{"formula": "SnHfPb2O6", "sg": "No. 99", "case": "P4mm chemical order, 67% hetero-pairs", "xc": "r2SCAN meta-GGA", "mean atomic volume [A^3/atom]": 13.9}
{"formula": "cubic ZrO2", "case": "at 9 gigapascals", "xc": "DFT (PBEsol)", "mean atomic volume [A^3/atom]": 10.5, "experimental value": "ZrO2 (Fm-3m) at ambient pressure: volume = 10.99 Å³/atom (diffraction)"}
{"formula": "PbZrNAs", "sg": "P3m1", "xc": "DFT (PBE)", "mean atomic volume [A^3/atom]": 23.1}
{"formula": "fcc Mg", "xc": "RPBE", "mean atomic volume [A^3/atom]": 23.9, "experimental value": "Mg (P63/mmc): volume = 23.79 Å³/atom (diffraction)"}
{"formula": "PdPtTe2S2", "sg": "No. 10", "xc": "r2SCAN meta-GGA", "mean atomic volume [A^3/atom]": 22.6}
{"formula": "BiAgKCsBr6", "sg": "No. 216", "xc": "DFT (PBEsol)", "mean atomic volume [A^3/atom]": 34.7}
{"formula": "L12 FePt3", "xc": "r2SCAN meta-GGA", "remark": "not the ground state", "mean atomic volume [A^3/atom]": 14.7, "experimental value": "volume = 14.42 Å³/atom (diffraction)"}
{"formula": "VWHfC3", "sg": "No. 156", "xc": "DFT (PBE)", "mean atomic volume [A^3/atom]": 10.6}
{"formula": "CuAl2-type Mo2B", "case": "biaxial ε∥ = -2%, (001) plane", "xc": "DFT (PBEsol)", "mean atomic volume [A^3/atom]": 11.7, "experimental value": "unstrained Mo2B (I4/mcm): volume = 12.15 Å³/atom (diffraction)"}
{"formula": "SnMg2SiN4", "sg": "No. 82", "case": "biaxial ε∥ = -3%, (100) plane", "xc": "DFT (PBEsol)", "mean atomic volume [A^3/atom]": 11.8}
{"formula": "VZrTe8", "sg": "No. 89", "case": "+1% strain applied along the [110] axis", "xc": "DFT (PBEsol)", "mean atomic volume [A^3/atom]": 28.7}
{"formula": "Cs2NaBiI6", "sg": "Fm-3m", "case": "+1.5% biaxial strain in the (111) plane", "xc": "DFT (PBE)", "mean atomic volume [A^3/atom]": 49.8}
{"formula": "Hf2SnSiO8", "sg": "Imm2", "xc": "r2SCAN meta-GGA", "mean atomic volume [A^3/atom]": 11.1}
{"formula": "Nb2Ta2CN3", "sg": "No. 139", "case": "at 10 gigapascals", "xc": "DFT-LDA", "mean atomic volume [A^3/atom]": 10.2}
{"formula": "Ag2W3", "sg": "No. 69", "case": "biaxial ε∥ = +1.2%, (100) plane", "xc": "PET-MAD-S 1.6 (machine-learned potential)", "mean atomic volume [A^3/atom]": 16.7}
{"formula": "cubic NbKO3", "xc": "MACE-MPA-0 (machine-learned potential)", "mean atomic volume [A^3/atom]": 13.4, "experimental value": "NbKO3 (P4mm): volume = 12.98 Å³/atom (diffraction)"}
{"formula": "AlGa3InPAs4", "sg": "No. 8", "xc": "MACE-MPA-0 (machine-learned potential)", "mean atomic volume [A^3/atom]": 24.1}
{"formula": "KBiO2", "sg": "R-3m", "xc": "RPBE", "mean atomic volume [A^3/atom]": 18.9, "experimental value": "KBiO2 (C2/c): volume = 18.92 Å³/atom (diffraction)"}
{"formula": "C54-TiSi2", "case": "at 6 gigapascals", "xc": "SevenNet-l3i5 (machine-learned potential)", "mean atomic volume [A^3/atom]": 13.7, "experimental value": "TiSi2 (Fddd) at ambient pressure: volume = 14.14 Å³/atom (diffraction)"}
{"formula": "Ga2Sc5N7", "sg": "No. 12", "xc": "PET-OMAD-S (machine-learned potential)", "mean atomic volume [A^3/atom]": 10.7}
{"formula": "Zn3CdSeTe3", "sg": "No. 156", "case": "at 4.5 gigapascals", "xc": "Stillinger-Weber (force field)", "mean atomic volume [A^3/atom]": 26.2}
{"formula": "BiSbSeTe2", "sg": "No. 160", "case": "biaxial ε∥ = +2.4%, (0001) plane", "xc": "PBE+D3(BJ)", "mean atomic volume [A^3/atom]": 31.3}
{"formula": "In2Ga3Sb5", "sg": "Imm2", "case": "-3.6% uniaxial strain along [100]", "xc": "optB88-vdW", "mean atomic volume [A^3/atom]": 32.4}
{"formula": "Co6MoNb", "sg": "No. 187", "case": "-0.75% strain applied along the [0001] axis", "xc": "PET-OMat-S (machine-learned potential)", "mean atomic volume [A^3/atom]": 11.7}
{"formula": "TiHfPb2O6", "sg": "No. 123", "xc": "DFT-LDA", "mean atomic volume [A^3/atom]": 12.7}
{"formula": "Al10Ni3Rh2", "sg": "No. 123", "case": "biaxial ε∥ = +4.5%, (001) plane", "xc": "PET-OMat-S (machine-learned potential)", "mean atomic volume [A^3/atom]": 17.0}
{"formula": "rutile-type WO2", "xc": "PET-MAD-S 1.6 (machine-learned potential)", "mean atomic volume [A^3/atom]": 11.0, "experimental value": "WO2 (P21/c): volume = 11.09 Å³/atom (diffraction)"}
{"formula": "ScGaN2", "sg": "P4/mmm", "xc": "DFT (PBE)", "mean atomic volume [A^3/atom]": 10.8}
{"formula": "NbS2", "sg": "No. 164", "case": "biaxial ε∥ = +2%, (0001) plane", "xc": "r2SCAN+rVV10", "mean atomic volume [A^3/atom]": 20.0}
{"formula": "Si3GeAs4SeO", "sg": "P1", "xc": "DFT (PBEsol)", "mean atomic volume [A^3/atom]": 23.0}
{"formula": "Y2InGaSe6", "sg": "P-6m2", "case": "at 2 GPa", "xc": "DFT (PBEsol)", "mean atomic volume [A^3/atom]": 26.1}
{"formula": "Zn4TeSSe2", "sg": "No. 156", "xc": "DFT-LDA", "mean atomic volume [A^3/atom]": 21.9}